{"compound": "tetragonal TaNb₅Fe₂", "space_group": "I4/mmm, no. 139", "method": "LDA (VWN)", "net magnetic moment [μB per atom]": 0.12}
{"compound": "cubic NbCd₃", "space_group": "Pm3̄m, no. 221", "method": "SCAN", "density of states within about 0.2 eV of the Fermi level [states/eV per atom]": 0.398, "mean Fermi velocity [10⁵ m/s]": 5.050}
{"compound": "Ba3W2O9", "space_group": "R-3m", "method": "hybrid DFT (HSE06)", "calculated band gap [eV]": 4.21}
{"compound": "tetragonal MgO (magnesium oxide)", "space_group": "P4₂/mnm, no. 136", "expt.": "MgO (Fm-3m): thermal conductivity = 38 W/(m K) (ceramic, 298 K), thermal conductivity = 60 W/(m K) (295 K), thermal conductivity = 40 W/(m K) (ceramic, 293 K, dense)", "method": "DFT (PBEsol)", "lowest optical phonon at the zone centre (negative if imaginary) [cm⁻¹]": 103.5, "mean lattice thermal conductivity at 300 K [W/(m K)]": 71.03, "lattice thermal conductivity across the c axis at 300 K [W/(m K)]": 63.94, "lattice thermal conductivity along the c axis at 300 K [W/(m K)]": 85.19, "mean lattice thermal conductivity at 300 K with a single isotope of each element [W/(m K)]": 76.78}